Q: What does DFT-PBEsol give for Ga5NSb4 (No. 8)?
A: The average volume per atom is 24 A^3/atom.

Q: What does DFT-PBEsol give for In5P2N2Sb (No. 8)?
A: The average volume per atom is 22 A^3/atom.

Q: What does optB88-vdW give for Nb2Ni (No. 140)?
A: The average volume per atom is 16 A^3/atom.

Q: What does DFT-r2SCAN give for TiVNi2Si4 (No. 123)?
A: The average volume per atom is 12 A^3/atom.

Q: What does DFT-r2SCAN give for TaAg2In (No. 10)?
A: The average volume per atom is 19 A^3/atom.

Q: What does PET-OMat-S (machine-learned potential) give for TaGe2 (tantalum digermanide) (No. 180)?
A: The average volume per atom is 16 A^3/atom.
When it is measured, the volume is 15.79 Å³/atom (diffraction).

Q: What does DFT-HSE06 give for Ti4GaSn (No. 187) (-3% (11-20) biaxial strain)?
A: The average volume per atom is 16 A^3/atom.

Q: What does DFT-HSE06 give for Sc2CdGa (No. 225)?
A: The average volume per atom is 20 A^3/atom.

Q: What does TM give for W3Ge4 (No. 139)?
A: The average volume per atom is 15 A^3/atom.

Q: What does r2SCAN-L give for PdSnSb2 (Cmmm)?
A: The average volume per atom is 25 A^3/atom.

Task: estimate the DFT-PBEsol result for Al2Se3 (dialuminum triselenide) (No. 44).
Answer: average volume per atom 25 A^3/atom
Experiment gives Al2Se3 (Cc) a volume of 24.63 Å³/atom (diffraction).

Task: estimate the DFT-r2SCAN result for zinc-blende cadmium monosulfide (+1.5% uniaxial strain parallel to [111]).
Answer: average volume per atom 26 A^3/atom
As measured, unstrained CdS (F-43m) has a volume of 24.81 Å³/atom (diffraction).

Task: estimate the DFT-r2SCAN result for TaAlB (No. 63).
Answer: average volume per atom 12 A^3/atom

Q: What does DFT-PBEsol give for Mg3HgS3Te (Pmm2)?
A: The average volume per atom is 25 A^3/atom.

Task: estimate the PET-MAD-S 1.6 (machine-learned potential) result for Au2InSn2Sb (No. 115).
Answer: average volume per atom 25 A^3/atom

Q: What does LAK give for LiInS2 (lithium indium disulfide) (No. 166)?
A: The average volume per atom is 19 A^3/atom.
In the lab, LiInS2 (Pna21) shows a volume of 22.43 Å³/atom (diffraction).